Within DFT-PBE, cubic W6Co4Ni2C in Fd-3m is found to have a net spin moment of 0.0 μ_B/atom.

Within DFT (r2SCAN), Pb4S3Se in Pmmm (-1.2% biaxial strain in the (001) plane) is found to have an a-axis lattice constant of 4.211 angstrom, a unit cell dimension b of 5.956 angstrom, a c lattice constant of 8.604 angstrom, a calculated density of 7.726 g/cm^3, a mean nearest-neighbor separation of 2.973 angstrom and a shortest center-to-vertex distance in the S coordination polyhedron of 2.964 angstrom.

MgAgZn2 in Fm-3m (at 12 GPa) was studied in DFT-PBEsol (remark: without LO-TO splitting), where its ω_max(Γ) equals 296 cm^-1.

orthorhombic ordered Hf0.5Zr0.25Ti0.25O2 in Amm2 was studied in DFT-PBEsol (remark: doubtful), where its harmonic mean of the directional hole effective masses equals 1.678 mₑ.

rhombohedral Na2SnWO6 in R-3 was studied in DFT (r2SCAN), where its formation energy from the elements equals -2.2 eV atom⁻¹.

Within DFT-PBEsol, monoclinic YScSi2O7 in C2 (-1% uniaxial strain along [100]) is found to have an εs of 10.

monoclinic Ni4B3 in C2/c was studied in DFT-PBEsol, where its DOS within ~0.4 eV of EF equals 0.423 states/eV per atom.

Within CHGNet 0.3.0+D3(BJ) (machine-learned potential), trigonal Sc2AlN3 in P-3m1 (-0.8% uniaxial strain along [0001]) is found to have a lowest ω_opt(Γ) (< 0 if imaginary) of 133.5 cm^-1.

K2Au3 in Immm (+3.6% biaxial strain in the (001) plane) was studied in DFT (r2SCAN), where its ε⊥ (normal to the (001) plane) equals -2.533 %.

rhombohedral ScFeO3 in R3m was studied in DFT-PBEsol, where its DOS within ~0.2 eV of EF equals 0.530 states/eV per atom, its spin polarisation near the Fermi level equals -64.52 % and its largest local magnetic moment (spin contribution) equals 2.259 Bohr magnetons. In the lab, ScFeO3 (R3c) shows an ordered moment of 3.71 μB (for Fe, roughly, at 5 K).

Within DFT (r2SCAN), tetragonal LaPdGa6 in P4/mmm (-3.6% biaxial strain in the (110) plane) is found to have a DOS within ~0.2 eV of EF of 0.258 states/eV per atom.

RhSb3 in Im-3 (+2.4% biaxial strain in the (001) plane, other dimensions held) was studied in DFT (LDA), where its energy difference ΔE with respect to the unstrained lattice equals 20.96 meV per atom and its mean in-plane stress σ∥ (positive = tensile) equals 5.484 GPa.